Calculated properties

| compound | space group | system | method | remark | result | observed |
|---|---|---|---|---|---|---|
| Mg2Nb11Sb3 | Pmm2 | - | r²SCAN+rVV10 | - | net spin moment 0.00 μB/atom | - |
| K2GeO3 | Cmc21 | - | r²SCAN0 | - | net spin moment 0.00 μB/atom | - |
| gray antimony (Sb) | - | - | rev-vdW-DF2 | - | density 6.46 g/cm^3; E_hull (compound itself excluded from the hull) 0 meV per atom; density of states at the Fermi level 0.06 per eV per atom | density 6.62 g/cm³ (trigonal, 293 K) |
| KNaNbOF5 | Pna21 | - | r²SCAN | without LO-TO splitting | maximum zone-center phonon frequency (no LO-TO splitting) 955 1/cm | KNaNbOF5 (P4/nmm): highest zone-centre phonon 975 cm⁻¹ (ATR infrared spectroscopy) |
| ScNi2Ge | Fm-3m | - | anisotropic Eliashberg theory in r²SCAN | - | anisotropic Migdal–Eliashberg critical temperature T_c calculated with r²SCAN 6.7 K | - |
| (102) Te5Se surface | P2/c | - | r²SCAN | - | surface energy per unit area 0.09 J m-2 | - |
| PbAs2O6 | P-31m | - | r²SCAN | - | K_0 130 GPa | - |
| ordered Sc0.125Al0.875N | Pm | - | r²SCAN, of the electrons alone, at long wavelengths | - | linear birefringence 0.011; index of refraction (n) 2.140 | - |
| SrGa4ThN6 | Cm | - | PBEsol, of the electrons alone, at long wavelengths | - | index of refraction (n) 2.583; linear birefringence 0.058 | - |
| Hf5Al6C9 | P-3m1 | - | r²SCAN | - | K_0 209 GPa | - |
| CaPt4Sn12 | Im-3 | - | r²SCAN | - | formation energy from the elements -0.39 eV atom⁻¹ | - |
| AlHfTe | P4/nmm | - | r²SCAN+D4 | - | G 50 GPa; modulus of elasticity 128 GPa | - |
| SmMnGa | Pnma | double counting: fixed, bands: r2scan, kelvin: 600 | r²SCAN+DMFT at 600 K with a fixed double counting, paramagnetic, with an assumed rate for phonons | - | electrical resistivity at 600 K from dynamical mean-field theory 234 μΩ-cm; Seebeck coefficient S of the paramagnetic phase at T = 600 K from DMFT -1 uV/K | - |
| TlBi3 | Im-3m | - | r²SCAN+rVV10 | - | formation energy from the elements 0.11 eV atom⁻¹ | - |
| Cu3Ga3Al | P-3m1 | - | r²SCAN | - | calculated electronic band gap 0.00 eV | - |
| LaZnO | R-3m | - | r²SCAN | - | spectral bandwidth of optical hyperbolicity 0.30 eV; C* value in CIELAB colour space 10; color coordinate L* 69; a* value 6; b* (yellowness/blueness) 9; smallest principal plasma frequency ħω_p 0.80 eV | - |
| Ti4ON3 | Pm-3m | - | r²SCAN | - | r2SCAN resistivity of a square wire of width 8 nm at 300 K, including any spin-orbit correction 32.2 μΩ-cm; r2SCAN Drude scattering time τ of electrons at 300 K, including any SOC correction 3.1 fs; phonon-limited resistivity at 77 K from the Ziman formula (r2SCAN, including any spin-orbit correction) 3.14 μΩ-cm; r²SCAN intraband plasma frequency with spin-orbit coupling correction, if any 7.65 eV; temperature coefficient of the phonon-limited resistivity at 300 K (r2SCAN, with any spin-orbit correction) 0.395 % per K; ratio of worst-direction to best-direction resistivity in r2SCAN, after any SOC correction 1.00 | - |
| AcPtSb | P63/mmc | - | r²SCAN | - | mean atomic volume 27.4 Å³ per atom | - |
| Ta3NbV6Ge2 | P3m1 | - | r²SCAN | - | line resistivity at 8 nm linewidth and 300 K (square cross-section, r2SCAN) 90.4 μΩ-cm | - |
| stibiotantalite (TaSbO4) | - | gap: G0W0, wavelength: 193, period: 100, width: 30, height: 150 | r²SCAN+rVV10 with the gap of G0W0@r²SCAN, with independent particles | - | Re(ñ) of the film at 193 nm 2.77; thin-film extinction coefficient (k) at λ = 193 nm 1.34 | - |
| AlVO4 | C2/m | - | HSE06, on the structure from r²SCAN+U, of the electrons alone, at long wavelengths | - | refractive index n (HSE06) 2.086; birefringence at the HSE06 level 0.235 | - |
| PtAu4H | R-3m | - | r²SCAN+D4 | - | mean atomic volume 15.0 Å³ per atom | - |
| KCu4S3 | P4/mmm | spin-orbit: if heavy | r²SCAN | - | r2SCAN resistivity of a square wire of width 8 nm at 300 K, including any spin-orbit correction 80.6 μΩ-cm | - |
| SrZn3Al2 | P6/mmm | - | r²SCAN | - | ratio of the second-largest to the largest principal plasma energy 0.94; flat-surface absorptance averaged over the solar spectrum 31 %; luminous transmittance in daylight (10 nm film) 16 %; −Re(ε)/Im(ε) at a wavelength of 350 nm 1.00; reflectance at 350 nm 67 %; reflectance difference between polarizations at 350 nm 7 points | - |
| YNb3O6 | P63/mcm | - | r²SCAN | - | K_0 172 GPa | - |
| ZnSeO4 | I-4 | temperature: 300 | Boltzmann equation in PET-MAD, on a structure that the potential relaxed and DFT didn't | - | MLIP-BTE fraction of phonon thermal conductivity arising from intermode tunneling at 300 K 14.15 %; relative contribution of four-phonon processes to the scattering of heat-carrying modes at 300 K, from the Boltzmann transport equation with a machine-learned potential 56.9 %; mean free path above which phonons carry half of the heat at 300 K (Boltzmann transport, machine-learned potential) 10.8 nm; lattice thermal conductivity κ_a at 300 K (Boltzmann transport, ML potential) 1.65 W/m·K; BTE-calculated LTC along the b axis at 300 K using a machine-learning force field (MLFF) 1.65 W/m·K; lattice thermal conductivity along [001] at 300 K obtained by solving the BTE with MLIP force constants 1.21 W/m·K | - |
| (110) Cu2HgSiTe2S2 surface | C2 | - | r²SCAN | may be polar | surface energy per unit area 0.40 J m-2 | - |
| Cs3VTe4 | Pnma | - | r²SCAN+rVV10 | - | net spin moment 0.00 μB/atom | - |
| ZnGa2ZrN4 | I-42m | - | r²SCAN | - | mean atomic volume 12.5 Å³ per atom | - |
| Fe3Te | P4/nmm | double counting: fixed, bands: r2scan, kelvin: 600 | r²SCAN+DMFT at 600 K with a fixed double counting | - | relative change in resistivity for a tenfold reduction in the assumed scattering rate 2 %; paramagnetic DMFT electronic thermal conductivity at 600 K 6.7 W/m·K | - |
| Hf2BTe MAX phase | - | - | r²SCAN, with independent particles | - | thin-film extinction coefficient (k) at λ = 365 nm 1.56; Re(ñ) of the film at 365 nm 3.28 | - |
| (110) cubic perovskite LiBaH3 surface | - | - | r²SCAN | - | surface energy per unit area 0.65 J m-2 | - |